Computed values

Formula & Space group & Method & Remark & Computed E$_{g}$ [eV] & measured \\
\hline
double perovskite LiLa$_{2}$SbO$_{6}$ & - & G0W0 with spin-orbit coupling & - & 6.94 & - \\
Rb$_{2}$GeO$_{3}$ & Cmc2$_{1}$, No. 36 & r2SCAN meta-GGA & - & 3.56 & - \\
NbNS & Pmmn, No. 59 & G0W0 with spin-orbit coupling & - & 1.01 & - \\
ThPtAu & P-6m2, No. 187 & r2SCAN meta-GGA & - & 0.00 & - \\
orthorhombic inverse perovskite Ca$_{3}$SiO & Pnma, No. 62 & r2SCAN+rVV10 & - & 0.27 & band gap = 0.87 eV (powder, diffuse reflectance) \\
SbOBr & Pbcm & HSE06 hybrid DFT & - & 3.15 & - \\
RbAg2PS4 & I-42m & DD-r2SCANH with spin-orbit coupling & - & 2.79 & - \\
PrScO3 & Pnma & HSE06 hybrid DFT & 4f levels left out & 6.09 & band gap = 4.74 eV \\
CdSn2Br6 & R-3m & HSE06 hybrid DFT & - & 2.78 & - \\
CaLu$_{2}$Pd$_{3}$ & P4/mmm, No. 123 & r2SCAN meta-GGA & - & 0.00 & - \\
smirnite (Bi$_{2}$O$_{2}$(TeO$_{3}$)) & - & HSE06 hybrid DFT & - & 3.22 & band gap = 3.21 eV \\
NaRe3O9 & P-3m1 & r2SCAN meta-GGA & - & 0.00 & - \\
Zr$_{2}$PCl$_{2}$ & R-3m, No. 166 & r2SCAN+rVV10 & - & 0.00 & - \\
phenakite-type LiZnPO$_{4}$ & - & HSE06 hybrid DFT & - & 6.30 & - \\
Zn$_{2}$P$_{2}$S$_{6}$ & C2/m, No. 12 & HSE06 hybrid DFT & - & 3.19 & optical gap = 3.3 eV (taking the gap as direct, at room temperature, from a Tauc plot of absorption, on a single crystal) \\
YLF (LiYF$_{4}$) & - & HSE06 hybrid DFT & - & 10.33 & band gap = 10.3 eV (scheelite, single crystal) \\